{"formula": "1e15 cm⁻³ doped Al3InP4 of thickness 0.66 µm", "xc": "VASP (mBJ)", "remark": "an upper limit", "log₁₀ tunnelling current density at breakdown [A/cm²]": -20}
{"formula": "Heusler AlZrCu2", "sg": "Fm-3m", "xc": "DFT-PBE", "density [g cm⁻³]": 6.67, "energy relative to competing phases [meV/atom]": -4, "cohesion energy [eV atom⁻¹]": 4.54, "density of states at the Fermi level [per eV per atom]": 0.33}
{"formula": "AgCa2Si2", "sg": "Cmcm", "xc": "a learned potential, on a structure that the potential relaxed and DFT didn't", "volume of the MLFF-optimized structure without DFT optimization [Å3/atom]": 22.61, "MLFF formation energy E_form of the MLFF-optimised structure without DFT re-optimisation [eV atom⁻¹]": -0.407, "ML-potential decomposition energy (negative if stable, structure relaxed by the potential and not by DFT) [meV/atom]": 37}
{"formula": "sulvanite NbCu3Se4", "sg": "P-43m", "xc": "an optimally tuned hybrid with spin-orbit coupling", "calculated electronic band gap [eV]": 2.45, "experiment": "band gap 2.14 eV (powder, optical absorption)"}